First-principles data

We ran PET-OMat-S (machine-learned potential) on a neutral Se vacancy (next to 1 Au and 3 Ni) in AuNi5Se8 (F-43m) (28-atom cell, from the pure elements) and found that its formation energy is 0.99 eV.

We ran HISS on the (110) tetragonal ordered Hf0.75Zr0.25C surface (No. 123) (6.9 Å thick film) and found that its work function is 3.86 eV.

We ran GGA-PBEsol on tetragonal BaGd2PdO5 (No. 127) and found that its largest spin moment on one atom is 6.832 μB.

When the neutral Mo_Ni defect in double perovskite Ba2MoNiO6 (supercell size: 40 atoms, reference: pure elements) is calculated with r2SCAN+rVV10 (remark: not the ground state), the formation energy is -1.09 eV.

We ran GGA-PBEsol on the (11-20) trigonal ordered LaAgSi0.5Sn0.5 surface (No. 156) (9.3 Å thick film) and found that its work function is 3.50 eV.

We ran GGA-PBEsol on the (100) tetragonal ordered Cd0.5Hg0.5S surface (No. 115) (14.5 Å thick film) and found that its ionization potential is 5.69 eV.

We ran HSE12s on the neutral Ir_Sc defect in trigonal Sc3Ir2Ga3 (No. 157) (periodic cell with 24 atoms) and found that its density of states within about 0.4 eV of the Fermi level is 0.463 states/eV per atom.

We ran HSE on the (110) surface of K2LaO6At (Fm-3m) (6.1 Å film) and found that its surface energy is 0.90 J/m2.

We ran LDA+U on the neutral Cu_i defect in monoclinic VB2F8 (No. 12) (periodic cell with 33 atoms) and found that its net spin moment of the cell is 10 μB and its largest spin moment on one atom is 2.914 μB.

We ran SCAN on hexagonal Y3IrCu2Al3 (No. 189) (remark: doubtful: it includes the strain energy of another functional's geometry) and found that its formation energy is -0.71 eV/atom.

We ran N12 on the Ca_Pu defect in hexagonal PuCl3 (No. 176) (1 out of 6) and found that its net spin moment of the cell is 24 μB and its largest spin moment on one atom is 4.819 μB.

When C-type Er2Si2O7 is calculated with PBEsol+SOC, the largest spin moment on one atom is 2.738 μB and the largest orbital moment on one atom, in size is 3.131 μB. In the lab, it shows an ordered moment of 6.61 μB (for Er, at 0.32 K, by neutron diffraction, on a powder).

We ran PET-OMat-S (machine-learned potential) on the P_Te defect (site 2 of 2) in monoclinic Y3SnTe2 (No. 15) (1 out of 12) and found that its substitution energy is -0.38 eV.

When the Al_Si defect in cubic TiSiO4 (No. 216) (1 out of 4) is calculated with r²SCAN, the substitution energy is 2.60 eV.

We ran rVV10 on Hf2TiSnS8 (C2/m) and found that its lowest optical phonon at the zone centre (negative if imaginary) is -57.51 cm⁻¹.

When Hf3Zn3N (Fd-3m) is calculated with vdW-DF (remark: doubtful: it includes the strain energy of another functional's geometry), the formation energy is -0.76 eV/atom.

When the neutral V_O defect (5-fold site) in tetragonal Ca6RuO8 (No. 139) (supercell size: 30 atoms, reference: pure elements) is calculated with BEEF-vdW (remark: doubtful: it includes the strain energy of another functional's geometry), the formation energy is 4.64 eV.

We ran HSE on triclinic Cd5CuZnSTe6 (No. 1) (middle dopant pair) and found that its calculated widest gap near the Fermi level is 1.276 eV and its calculated gap between filled and empty levels is 0.000 eV.

When the Te_Se defect (site 3 of 4) in trigonal GeSb4Se7 (No. 164) (1 out of 28) is calculated with rVV10, the substitution energy is 0.23 eV.

When fcc Au is calculated with DFT-LDA, the density of states within about 0.4 eV of the Fermi level is 0.290 states/eV per atom.

When the neutral V_Nb defect (5-fold site) in triclinic LuAlNb2O8 (No. 1) (periodic cell with 36 atoms) is calculated with MGGAC, the net spin moment of the cell is 5.005 μB and the largest spin moment on one atom is 1.261 μB.

We ran HSE on a film, in (110) orientation, of TaNiAl2 (approximately 8 Å thick, indexed in the unit cell of the ordered structure) and found that its calculated band gap is 0.00 eV.

When Hf substituting for Sc (3-fold site) in Sc3P (Pnma) (1 in 24) is calculated with rev-vdW-DF2, the density of states within about 0.4 eV of the Fermi level is 1.071 states/eV per atom.

We ran r²SCAN on the neutral N_i defect in orthorhombic Sc2Pd5Al (No. 55) (supercell size: 32 atoms, reference: pure elements) and found that its formation energy is -0.01 eV.

When a neutral Mg vacancy (site 5 of 5) in Mg14InBi (P4/mmm) (32-atom cell, from the pure elements) is calculated with HSE (remark: doubtful: it includes the strain energy of another functional's geometry), the formation energy is 0.58 eV.

When the neutral V_Te defect in rhombohedral Sc2BiTe (No. 166) (periodic cell with 28 atoms) is calculated with HSE, the density of states within about 0.4 eV of the Fermi level is 0.439 states/eV per atom.

We ran DFT-LDA on Ta substituting for Y (site 2 of 2) in Y3Zn2Ga4 (C2/m) (1 in 9) (remark: doubtful: it includes the strain energy of another functional's geometry) and found that its substitution energy is 2.02 eV.

When the F_O defect (site 6 of 8) in orthorhombic HfTi2GeO8 (No. 25) (1 out of 32) is calculated with r²SCAN (remark: doubtful), the substitution energy is -0.35 eV.

We ran HSE on the (10-11) rhombohedral Cu6Zn surface (No. 148) (4.2 Å thick film) and found that its density of states within about 0.2 eV of the Fermi level is 0.244 states/eV per atom.

We ran GGA-PBEsol on hexagonal NiSe and found that its density of states within about 0.4 eV of the Fermi level is 0.679 states/eV per atom.

When As substituting for Bi in K4ZnBi2 (C2221) (1 in 8) is calculated with GGA-PBEsol, the substitution energy is -0.17 eV.

We ran GGA-PBEsol on the (100) orthorhombic K2TiF5 surface (No. 71) (8.0 Å thick film) and found that its ionization potential is 1.78 eV.